DFT results

LuCuOTe (P4/nmm) was studied in vdW-DF2, where its volume equals 20.0 Å³ per atom.
Within HSE06+D3(BJ), dehydroxylated pyrophyllite (Al2Si4O11) (P-1) is found to have a volume of 12.7 Å³ per atom. Measurements on it find a volume of 13.06 Å³/atom (diffraction).
Within r2SCAN, Ta2TiNi (P4mm) is found to have a volume of 15.8 Å³ per atom.
Within r2SCAN+rVV10, InGaPSb (R3m) (+1.2% uniaxial strain along [0001]) is found to have a volume of 27.2 Å³ per atom.
KAcPb2Se4 (I4/mmm) was studied in r2SCAN, where its volume equals 31.2 Å³ per atom.
Ti3Ru (Immm) (-1% (001) biaxial strain) was studied in HSE06, where its volume equals 15.4 Å³ per atom.
CaPd2PSb (I4mm) was studied in MACE-MPA-0 (machine-learned potential), where its volume equals 20.0 Å³ per atom.
TiSi (Cmcm) was studied in r2SCAN, where its volume equals 14.8 Å³ per atom.